Calculated properties

At the DFT (LDA) level, Mo3ReS8 in Imm2 shows a density of states within about 0.4 eV of the Fermi level of 0.241 states/eV per atom. According to DFT-PBEsol, W3Hf5Si6Ge2 in Pmm2 (on the lattice of W3Ti5Si6Ge2) has a density of states within about 0.4 eV of the Fermi level of 0.384 states/eV per atom. At the DFT-PBEsol level, Ni7Ge2Si2 in P3m1, #156 (at a pressure of 8 GPa) shows a density of states within about 0.4 eV of the Fermi level of 0.487 states/eV per atom. At the DFT-PBE level, the hafnium zirconium vanadium oxide HfZrV2O8 in Pm, #6 shows a density of states within about 0.4 eV of the Fermi level of 0.188 states/eV per atom, a spin polarisation near the Fermi level of 89.50 % and a largest spin moment on one atom of 1.150 μB. At the DFT-PBEsol level, L12 lanthanum tristannide in Pm-3m, #221 shows a density of states within about 0.4 eV of the Fermi level of 0.550 states/eV per atom. At the DFT (LDA) level, the tantalum vanadium carbide Ta3VC4 in C2/m, #12 (ordered R-3m structure) shows a density of states within about 0.4 eV of the Fermi level of 0.382 states/eV per atom. At the PW91 level, Sb2PCl in P3m1, #156 (at a pressure of 3 GPa) (remark: doubtful) shows a density of states within about 0.4 eV of the Fermi level of 0.327 states/eV per atom. At the DFT (LDA) level, yavapaiite-type BaMoP2O8 (+2% uniaxial strain parallel to [001]) (remark: doubtful) shows a density of states within about 0.4 eV of the Fermi level of 0.260 states/eV per atom and a spin polarisation near the Fermi level of 89.83 %. According to DFT-r2SCAN, B13C2 in R-3m (+1.5% biaxial strain in the (10-10) plane, other dimensions held) has a density of states within about 0.4 eV of the Fermi level of 0.202 states/eV per atom, an energy relative to the unstrained cell of 5.695 meV/atom and a mean in-plane stress, positive in tension of 8.252 GPa. According to DFT (LDA), the lithium iron cobalt oxide Li4Fe3CoO8 in R-3m, #166 has a density of states within about 0.4 eV of the Fermi level of 0.616 states/eV per atom, a spin polarisation near the Fermi level of -71.64 % and a largest spin moment on one atom of 1.029 μB. At the DFT-PBE level, the magnesium manganese oxide MgMn4O8 in R-3m, #166 (in the ferromagnetic phase) shows a density of states within about 0.4 eV of the Fermi level of 0.367 states/eV per atom, a spin polarisation near the Fermi level of -96.16 % and a largest spin moment on one atom of 2.433 μB. According to DFT-r2SCAN, the strontium zirconium molybdenum oxide Sr3ZrMoO7 in I4mm, #107 has a density of states within about 0.4 eV of the Fermi level of 0.158 states/eV per atom and a spin polarisation near the Fermi level of 78.85 %. At the DFT-PBE level, Sn5Si3C4 in Pm, #6 (lattice fixed to that of Ge5Si3C4) shows a density of states within about 0.4 eV of the Fermi level of 0.107 states/eV per atom. According to vdW-DF-cx, TaW2SnSe3S5 in P3m1, #156 (+2.4% equibiaxial strain in (0001)) (remark: doubtful: the result may owe much to the strain of another method's geometry) has a density of states within about 0.4 eV of the Fermi level of 0.313 states/eV per atom. At the DFT (LDA) level, Ta2W2Se5Te3 in P3m1, #156 shows a density of states within about 0.4 eV of the Fermi level of 0.409 states/eV per atom. At the r2SCAN+rVV10 level, Sn4Ge7Si in P3m1 shows a density of states within about 0.4 eV of the Fermi level of 0.106 states/eV per atom. According to DFT-PBE, Cu8SbAs3 in Amm2 (-0.5% biaxial strain in the (010) plane) has a density of states within about 0.4 eV of the Fermi level of 0.329 states/eV per atom, an energy relative to the unstrained cell of 0.390 meV/atom and a mean in-plane stress, positive in tension of -0.819 GPa. At the DFT-PBE level, FeIr in R-3m (+1.5% biaxial strain in the (0001) plane) (remark: doubtful: the average over energy may be far from the value at the Fermi level itself, and can even change the other way) shows a density of states within about 0.4 eV of the Fermi level of 0.892 states/eV per atom. Experiment gives PtFe (P4/mmm) an ordered moment of 2.8 μB (for Fe, by neutron diffraction, on a bulk sample). According to DFT-PBEsol, fct PtFe has a density of states within about 0.4 eV of the Fermi level of 1.117 states/eV per atom and a largest spin moment on one atom of 2.878 μB. At the DFT-r2SCAN level, Sc3P2 in P4/m (-1.5% biaxial strain in the (001) plane) shows a density of states within about 0.4 eV of the Fermi level of 0.753 states/eV per atom. According to DFT-PBE, TaNi6Ge3Si3 in P-6m2 (remark: doubtful: the average over energy may be far from the value at the Fermi level itself, and can even change the other way) has a density of states within about 0.4 eV of the Fermi level of 0.534 states/eV per atom. According to DFT-PBE, the titanium cobalt germanide Ti4Co7Ge6 in Im-3m, #229 (lattice fixed to that of Zr4Co7Ge6) has a density of states within about 0.4 eV of the Fermi level of 0.788 states/eV per atom. At the LAK level, WGeSi in Amm2, #38 (-1% uniaxial strain parallel to [010]) (remark: doubtful) shows a density of states within about 0.4 eV of the Fermi level of 0.120 states/eV per atom. According to DFT (LDA), the magnesium cobalt phosphide Mg5Co9P7 in P-6, #174 has a density of states within about 0.4 eV of the Fermi level of 0.631 states/eV per atom. According to DFT-PBEsol, MnFeGa4O8 in F-43m (-2.4% uniaxial strain along [110]) (remark: not the ground state; doubtful) has a density of states within about 0.4 eV of the Fermi level of 0.207 states/eV per atom and a spin polarisation near the Fermi level of -95.59 %. According to rSCAN, the titanium iridium niobium oxide TiIr2NbO8 in Cmmm, #65 (at a pressure of 12 GPa) has a density of states within about 0.4 eV of the Fermi level of 0.263 states/eV per atom. At the PBEsol+SOC level, HfMn2 intermetallic in P6_3/mmc, #194 shows a density of states within about 0.4 eV of the Fermi level of 1.261 states/eV per atom. According to SCAN, Ti3O5 in C2/m (-1% biaxial strain in the (100) plane) (remark: doubtful) has a density of states within about 0.4 eV of the Fermi level of 0.378 states/eV per atom. At the DFT-PBEsol level, Au3Cu3Sn5Sb in P3m1 shows a density of states within about 0.4 eV of the Fermi level of 0.358 states/eV per atom. According to DFT-PBEsol, ZrTa5C6 in P2/m (-1% biaxial strain in the (001) plane) has a density of states within about 0.4 eV of the Fermi level of 0.308 states/eV per atom, an energy relative to the unstrained cell of 4.395 meV/atom and a mean in-plane stress, positive in tension of -6.491 GPa. According to GFN1-xTB (tight binding), SbB3N4 in Pmm2, #25 (at a pressure of 1.5 GPa) has a density of states within about 0.4 eV of the Fermi level of 0.128 states/eV per atom. At the PBE+D3(BJ) level, Sc3B5N8 in P3m1, #156 shows a density of states within about 0.4 eV of the Fermi level of 0.313 states/eV per atom.